NaAgCl2 (R3m); WC; volume: 27.8 Å³ per atom
NbTiO₄ (I4̄m2, No. 119); r2SCAN meta-GGA; volume: 12.4 Å³ per atom
MoTi2Al (Fm-3m); EAM (force field); volume: 17.5 Å³ per atom
2H-LiNbS₂ (P6₃/mmc, No. 194), at a pressure of 8 GPa; MACE-MPA-0 (machine-learned potential); volume: 14.7 Å³ per atom; vs measured: LiNbS2 (P63/mmc) at ambient pressure: volume 15.49 Å³/atom (diffraction)
L12 Pt₃Al; GGA-PBE; volume: 15.1 Å³ per atom
Hf₆AlBSb (P6̄, No. 174); GGA-PBE; volume: 19.5 Å³ per atom
rock-salt scandium arsenide; GGA-PBE; volume: 20.6 Å³ per atom; vs measured: volume 20.39 Å³/atom (diffraction)
CoFePt₃Ni₃ (P4̄m2, No. 115); EAM (force field); volume: 12.2 Å³ per atom
Mg₃ScGaO₆ (R3m, No. 160); SevenNet-l3i5 (machine-learned potential); volume: 11.9 Å³ per atom
Cu2Sb-type MnAlGe (P4/nmm); GGA-PBEsol; volume: 14.5 Å³ per atom; vs measured: volume 15.15 Å³/atom (diffraction)
tetragonal tungsten disilicide (I4/mmm, No. 139), -3% [100] uniaxial strain; GGA-PBEsol; volume: 13.1 Å³ per atom; vs measured: unstrained WSi2 (I4/mmm): volume 13.48 Å³/atom (diffraction)
Co2Cu3Al2 (R3m), -1% biaxial strain in the (0001) plane; GGA-PBEsol; volume: 11.8 Å³ per atom